r2SCAN run on palladium beryllium phosphide Pd4Be3P (I4/mmm) finished: formation energy = -0.51 eV/atom
HSE06+D3 run on AgInTe2 chalcopyrite finished: formation energy = -0.30 eV/atom; vs experimental value: formation enthalpy = -123 kJ/mol
r2SCAN run on Ge12Mo11Si12Tc (Amm2) finished: formation energy = -0.25 eV/atom
r2SCAN run on NaInH4 (Cmcm) finished: formation energy = -0.04 eV/atom
r2SCAN run on B2HfMgO6 (R-3) finished: formation energy = -3.08 eV/atom
r2SCAN run on pyrostilpnite (Ag3S3Sb) finished: formation energy = -0.22 eV/atom; vs experimental value: Ag3S3Sb (R3c): formation enthalpy = -141 kJ/mol (powder, 298 K, EMF with solid electrolyte)
r2SCAN+U run on O28Pa3Si3V4WY (P1) finished: formation energy = -2.98 eV/atom
r2SCAN run on Mn7W(PO4)12 (P1) finished: formation energy = -2.14 eV/atom
r2SCAN run on Y-Ni-In compound YNi4In (Cmmm) finished: formation energy = -0.31 eV/atom
r2SCAN run on ScZrNbAl3 (R3m) finished: formation energy = -0.45 eV/atom
r2SCAN run on Ta-Re compound Ta3Re (Fm-3m) finished: formation energy = -0.25 eV/atom
r2SCAN+U+rVV10 run on WTeO6 (R-3) finished: formation energy = -1.61 eV/atom
HSEsol run on layered hexagonal MgMoN2 finished: formation energy = -1.06 eV/atom
r2SCAN+rVV10 run on gallium arsenide Ga38As33 (P-4m2) finished: formation energy = -0.39 eV/atom
HSE06 run on cobalt gallium oxide CoGa2O4 (Imma) finished: formation energy = -1.85 eV/atom
HSE06 run on sodium gallium oxide NaGa5O8 (P4_332) finished: formation energy = -1.94 eV/atom